## trigonal ZrSe2O6 (space group P-3m1), -1.5% biaxial strain in the (0001) plane
HSE06+D3 results
remark: doubtful: it relaxed to a cell whose proportions differ from the given one's by over 8%
CBM effective mass: 0.82 m_e

## rhombohedral Si3Nb2C2N3 (space group R3m), at 16 GPa
PBEsol results
volume: 8.6 Å³ per atom

## rhombohedral ordered ScTlTe1.75Se0.25 (space group R3m)
PET-OMAD-S (machine-learned potential) results
remark: without LO-TO splitting
highest Γ-point phonon frequency: 240 cm⁻¹

## cubic Pd7Pb (space group Fm-3m)
GFN1-xTB (tight binding) results
bulk elastic modulus: 142 GPa

## tetragonal NaAgGaAlO4 (space group I-4), I-4 order with 33% unlike pairs
PBEsol results
volume: 12.8 Å³ per atom

## rhombohedral CaMgPH (space group R-3m), +2% biaxial strain in the (0001) plane, other dimensions held
r²SCAN results
computed min. direct gap: 2.663 eV

## CoPtAg2Al4 (space group P4mm)
HSE06 results
volume: 14.8 Å³ per atom

## Pt3Mg (space group I4/mmm)
WC results
electronic density of states near the Fermi level (within about 0.2 eV): 1.123 states/eV per atom
average Fermi velocity: 2.488 10⁵ m/s

## tetragonal Ba2HfO4 (space group I4/mmm)
RPA@r2SCAN results
enthalpy of formation: -3.45 eV atom⁻¹

## tetragonal LiMgBN2 (space group I-4m2)
PBEsol results
ΘD (elastic): 517.8 K

## hexagonal MgCdZnSe3 (space group P63mc)
MACE-MPA-0 (machine-learned potential) results
volume: 27.1 Å³ per atom

## SnMgSSe, 2D form, +2.25% biaxial strain in its plane
vdW-DF-cx results
minimum optical phonon frequency ω_min at the Γ point (imaginary modes negative): 30.65 cm⁻¹

## orthorhombic BaAg2Al (space group Cmcm)
PBEsol results
computed band gap: 0.00 eV

## AuZn (space group P21/m)
r²SCAN results
electronic density of states near the Fermi level (within about 0.2 eV): 0.243 states/eV per atom

## orthorhombic Cu2Co3PtAl2 (space group Pmmm)
r²SCAN results
net magnetization: 0.58 μ_B/atom

## Y4AlSiNO8 (space group P21/c)
r²SCAN results
volume: 13.5 Å³ per atom
experiment: volume 13.43 Å³/atom (300 K, diffraction)

## monoclinic WO3 (space group P21/c), +1.5% biaxial strain in the (010) plane
PBEsol results
CBM effective mass: 0.35 m_e
experiment: unstrained WO3 (P21/c): electron mass 0.9 m_e (298 K, approximate value)

## trigonal SnBiTe3 (space group P-31m)
r2SCAN+D3(BJ) results
remark: doubtful: the gap is so narrow that the bands may be inverted
CBM effective mass: 0.09 m_e

## tetragonal calcium metatantalate (space group P4/mmm), on the lattice of SrTa2O6
PBEsol results
c33: 422.8 GPa
c44: 59.17 GPa
Poisson's ratio (Voigt–Reuss–Hill average): 0.289
vL (polycrystal): 6.941 km/s
S-wave velocity of the polycrystalline material: 3.784 km/s
ΘD (elastic): 525.3 K

## tetragonal FeBi2 (space group I4/mcm), spins up-down-up-down
rev-vdW-DF2 results
computed band gap: 0.00 eV

## monoclinic NbMo2O8 (space group C2/m)
PBEsol results
enthalpy of formation: -2.24 eV atom⁻¹

## CIN (space group Pmmn)
rev-vdW-DF2 results
volume: 26.0 Å³ per atom

## Rb3MnFe2F9 (space group P4/mmm)
PBE+U results
volume: 15.6 Å³ per atom

## rhombohedral Ca2Zn3S3Te2 (space group R3m)
HSE06 results
computed band gap: 1.50 eV